According to hybrid DFT (HSE06), MgPbMn2Te4 [No. 160] (lattice parameters set to MgHgMn2Te4 values) has a magnetic moment per atom of 1.25 μB per atom. At the DFT (LDA) level, Zr2MnFeIr2Al2 [P-4m2] shows a magnetic moment per atom of 0.10 μB per atom. According to optB88-vdW, CrSn2 [P6222] (+0.75% biaxial strain in the (0001) plane) has a magnetic moment per atom of 0.81 μB per atom. According to DFT (r2SCAN), MgMnCoPt [No. 111] (biaxially strained by +2% in the (100) plane) has a magnetic moment per atom of 1.32 μB per atom. According to AM05+SOC, Ni2Ag3 [No. 139] has a magnetic moment per atom of 0.19 μB per atom. At the DFT (LDA) level, Y2FeO4 [No. 139] shows a magnetic moment per atom of 0.36 μB per atom. At the DFT (r2SCAN) level, MnTiVS4 [No. 8] shows a magnetic moment per atom of 0.47 μB per atom. According to DFT (LDA), Fe2PtAl3 [P4/mmm] (+2% uniaxial strain along [100]) has a magnetic moment per atom of 0.08 μB per atom. According to DFT-PBEsol, MnPdTe [No. 160] has a magnetic moment per atom of 0.00 μB per atom. At the DFT-PBEsol level, UCuP2 [No. 139] shows a magnetic moment per atom of 0.40 μB per atom. Experimentally, UCuP2 (I4/mmm) has a net moment of 0.245 μB/atom (by magnetic measurements, on a single crystal). According to DFT (r2SCAN), L21 TiCo2Al has a magnetic moment per atom of 0.25 μB per atom. When it is measured, the saturation moment per atom is 0.1875 μB (5 K, SQUID magnetometry). At the r2SCAN+SOC level, Ti2SiCrC4 [No. 156] shows a magnetic moment per atom of 0.25 μB per atom.